Computed values

Co2TiSi in Fm-3m by MS2 -> volume 12 Å³/atom
Li6Rb5B11O22 in #5 by BEEF-vdW -> volume 13 Å³/atom [expt.: volume = 12.34 Å³/atom (153 K, diffraction)]
Cs2W3O12Te in #173 by PBE+U -> volume 17 Å³/atom [expt.: volume = 16.03 Å³/atom (296 K, diffraction)]
KEuPSe4 in P21/m by r2SCAN0 -> volume 30 Å³/atom [expt.: volume = 29.30 Å³/atom (173 K, diffraction)]
rock-salt PbTe in Fm-3m by HSE06+D3 -> volume 33 Å³/atom [expt.: volume = 33.36 Å³/atom (120 K, diffraction)]
FeCuS2 in #122 by optB86b-vdW -> volume 18 Å³/atom [expt.: volume = 18.22 Å³/atom (diffraction)]
ZnY2BaO5 in #62 by HSE06+D3 -> volume 13 Å³/atom [expt.: volume = 13.81 Å³/atom (diffraction)]
MnBaF4 in #36 by B3LYP -> volume 17 Å³/atom [expt.: volume = 15.93 Å³/atom (245 K, diffraction)]
D022 VAl3 in I4/mmm by r2SCAN meta-GGA -> volume 14 Å³/atom
monoclinic W18O49 by vdW-DF2 -> volume 14 Å³/atom [expt.: volume = 13.13 Å³/atom (diffraction)]
full-Heusler SnTiCo2 by revPBE+D3 -> volume 13 Å³/atom [expt.: volume = 13.96 Å³/atom (diffraction)]
NaCl-type SmS, 4f electrons in the valence by RPBE -> volume 26 Å³/atom [expt.: volume = 23.15 Å³/atom (diffraction)]